{"formula": "Re2MoO9", "sg": "P4/mmm", "xc": "DFT (LDA)", "remark": "doubtful: it includes the strain energy of another functional's geometry", "formation energy [eV/atom]": -2.07}
{"formula": "Ca3SiSe", "sg": "Imma", "case": "-1% biaxial strain in the (001) plane", "xc": "DFT-PBEsol", "remark": "without LO-TO splitting", "highest phonon wavenumber at q = 0 (without LO–TO splitting) [1/cm]": 291}
{"formula": "Ni2InVO6", "sg": "R3", "xc": "PBE+U", "cell parameter a [Å]": 5.190, "c-axis length [Å]": 13.98}
{"formula": "NiO", "sg": "R-3m", "xc": "CHGNet 0.3.0 (machine-learned potential)", "isotropic shear modulus μ (Hill approximation) [GPa]": 40.79, "Young's modulus E in the Hill approximation [GPa]": 111.3, "ν_VRH": 0.364, "polycrystalline longitudinal sound velocity [km/s]": 5.390, "S-wave velocity of the polycrystalline material [km/s]": 2.490, "elastic-constant Debye temperature T_D [K]": 395.3, "experiment": "shear modulus = 90.5 GPa (trigonal, single crystal, 296 K, Hill average from single-crystal constants, ultrasonic pulse), Young's modulus = 231.9 GPa (single crystal, 298 K, Voigt-Reuss-Hill average of measured pseudocubic elastic constants), Poisson's ratio = 0.28 (single crystal, 298 K, Voigt-Reuss-Hill average of measured pseudocubic elastic constants), longitudinal speed of sound = 6.58 km/s (trigonal, single crystal, 296 K, Hill average from single-crystal constants, ultrasonic pulse), transverse speed of sound = 3.651 km/s (trigonal, single crystal, 296 K, Hill average from single-crystal constants, ultrasonic pulse), Debye temperature = 571.8 K (trigonal, single crystal, 300 K, from elastic constants, ultrasonic pulse)"}
{"formula": "cubic ReO3", "sg": "Pm-3m", "case": "started as Pm-3m", "xc": "DFT-r2SCAN", "remark": "doubtful", "D(E) averaged from about 0.4 eV below to about 0.4 eV above E_F [states/eV per atom]": 0.211}
{"formula": "Mo2S3Se", "sg": "P-3m1", "case": "+3% biaxial strain in the (0001) plane, other dimensions held", "xc": "HSE06@PBE", "calculated direct band gap [eV]": 1.853}
{"formula": "In6PAs5", "sg": "P3m1", "case": "-1.2% biaxial strain in the (0001) plane", "xc": "DFT-r2SCAN", "average volume per atom [Å^3/atom]": 27.5}
{"formula": "rhombohedral BiFeO3", "sg": "R3c", "case": "+3% uniaxial strain along [0001]", "xc": "DFT-PBEsol", "remark": "not the ground state", "D(E) averaged from about 0.2 eV below to about 0.2 eV above E_F [states/eV per atom]": 0.616, "electron spin polarization in an energy window around E_F [%]": -61.46, "maximum local spin moment [μ_B]": 2.880, "experiment": "unstrained BiFeO3 (rhombohedrally distorted perovskite, R3c): ordered moment = 4.11 μB (single crystal, for Fe)"}
{"formula": "CSi7", "sg": "P3m1", "xc": "DFT-PBEsol", "average volume per atom [Å^3/atom]": 17.4}
{"formula": "CoFe2", "sg": "Fmmm", "case": "-2% biaxial strain in the (001) plane", "xc": "DFT-PBEsol", "calculated band-gap energy [eV]": 0.00}
{"formula": "ScYAlN3", "sg": "P3m1", "xc": "PET-MAD-S 1.6 (machine-learned potential)", "formation energy [eV/atom]": -1.74}
{"formula": "BPO4", "sg": "C2", "xc": "DFT-PBEsol", "average volume per atom [Å^3/atom]": 10.4, "experiment": "BPO4 (P3121): volume = 9.48 Å³/atom (diffraction)"}
{"formula": "Li2AuSn", "sg": "F-43m", "case": "at 4.5 GPa", "xc": "PBEsol+D3(BJ)", "D(E) averaged from about 0.2 eV below to about 0.2 eV above E_F [states/eV per atom]": 0.225, "average Fermi velocity [10⁵ m/s]": 11.27}
{"formula": "CsMnI3", "sg": "P63/mmc", "xc": "SevenNet-l3i5 (machine-learned potential)", "average volume per atom [Å^3/atom]": 41.8, "experiment": "volume = 40.42 Å³/atom (diffraction)"}
{"formula": "Y3AlO6", "sg": "R3", "case": "-3.6% uniaxial strain along [11-20], other dimensions held", "xc": "DFT-PBEsol", "remark": "doubtful", "harmonic average of the effective mass of holes over crystal directions [m_e]": 2.167}
{"formula": "GaSe", "case": "2D slab", "xc": "DFT-r2SCAN", "ionization energy [eV]": 5.76}